Calculated properties

formula & symmetry & case & functional & remark & result & observed \\
\hline
GaP & R3̄m, No. 166 & -0.75% biaxial strain in the (0001) plane & DFT-PBE & - & cell volume per atom 21 Å³/atom & unstrained GaP (F-43m): volume = 20.24 Å³/atom (diffraction) \\
MgGa₂GeN₄ & Pmm2, No. 25 & - & DFT-PBEsol & - & computed smallest valence-to-conduction band gap at the same k-point 0.986 eV & - \\
Zr3Ga2 & P4/mbm & - & DFT-r2SCAN & - & cell volume per atom 20 Å³/atom & volume = 19.94 Å³/atom (diffraction) \\
TiVMnCu & P4mm, No. 99 & - & PET-OMat-S (machine-learned potential) & - & lowest zone-center optical phonon frequency (negative if imaginary) 153.4 cm⁻¹ & - \\
Li₂SbNbO₆ & R3̄, No. 148 & - & DFT (LDA) & - & effective mass of electrons 0.76 m₀ & - \\
RbLiS & P6₃/mmc, No. 194 & - & DFT-PBE & - & bulk modulus B 26 GPa & - \\
Zn5S3Se2 & R3m & +1.5% shear strain between [11-20] and [1-100] & DFT (LDA) & - & harmonic mean of the directional hole effective masses 0.360 m₀ & - \\
ScGaMgO₄ & R3m, No. 160 & - & SevenNet-0 (machine-learned potential) & - & lowest zone-center optical phonon frequency (negative if imaginary) 116.0 cm⁻¹ & - \\
thortveitite-type Mg₂As₂O₇ & - & +1% biaxial strain in the (001) plane & PBE0@PBE & - & computed smallest valence-to-conduction band gap at the same k-point 5.637 eV & - \\
La₂PN & P4/mmm, No. 123 & - & PET-OMat-S (machine-learned potential) & - & cell volume per atom 24 Å³/atom & - \\
InGa₄P₃As₂ & R3m, No. 160 & - & DFT-PBEsol & - & enthalpy of formation -0.3 eV per atom & - \\
InGaAl₂O₆ & Cm, No. 8 & +2.25% shear strain between [001] and [010] & DFT-PBEsol & - & ⟨dNN⟩ 1.860 angstrom; minimum first-shell distance around Al 1.783 angstrom; distance from aluminum to the furthest atom in its first coordination sphere 2.127 angstrom & - \\
Mn₂PBr & Cm, No. 8 & -1% uniaxial strain along [100] & DFT-PBE & - & distance from phosphorus to the furthest atom in its first coordination sphere 2.470 angstrom; average transverse strain 0.272 % & - \\
3C-GeC & - & - & PET-MAD-S 1.6+D3(BJ) (machine-learned potential) & - & cell volume per atom 12 Å³/atom & - \\
Mg10TlIn & C2 & -3.6% biaxial strain in the (001) plane & DFT-r2SCAN & doubtful & strain energy per atom 13.79 meV/atom & - \\
SrFeSiO₂ & P4/mmm, No. 123 & - & PET-OMat-S (machine-learned potential) & without LO-TO splitting & highest Γ-point phonon frequency 419 cm⁻¹ & - \\
In₂ScAlN₄ & Cm, No. 8 & - & PBEsol0 & - & computed energy band gap 3.0 eV & - \\
AlB4N3As2 & Cm & - & rev-vdW-DF2 & doubtful & effective mass of electrons 0.60 m₀ & - \\
Na₂Ag₃Cl₅ & C2/m, No. 12 & -3% biaxial strain in the (100) plane & SevenNet-l3i5 (machine-learned potential) & - & cell volume per atom 22 Å³/atom & - \\
WGeSi & Cm, No. 8 & -4.5% uniaxial strain along [010], other dimensions held & DFT-r2SCAN & - & electronic DOS in a window of about ±0.4 eV centered on the Fermi energy 0.172 states/eV per atom; strain energy per atom 40.28 meV/atom; uniaxial stress σ (positive in tension) -20.57 GPa & - \\
ZrAs2 & Pnma & - & DFT-PBEsol & - & enthalpy of formation -0.9 eV per atom & - \\
trigonal Ge₂Sb₂Te₅ & - & at 3 GPa & rev-vdW-DF2 & - & length of lattice vector a 4.201 angstrom; unit-cell parameter c 16.64 angstrom; mass density 6.701 g/cm3; ⟨dNN⟩ 2.957 angstrom; minimum first-shell distance around Te 2.930 angstrom; distance from tellurium to the furthest atom in its first coordination sphere 3.141 angstrom & Ge2Sb2Te5 (hexagonal, P-3m1) at ambient pressure: a = 4.225, c = 17.239 Å; Ge2Sb2Te5 (trigonal, P-3m1) at ambient pressure: density = 6.441 g/cm³ (X-ray density) \\
Y₃Mn₈B₆ & Fmmm, No. 69 & - & DFT-PBE & - & enthalpy of formation -0.3 eV per atom & - \\
AgSbVO₄ & P4₃22, No. 95 & - & PBE+U & - & cell volume per atom 14 Å³/atom & - \\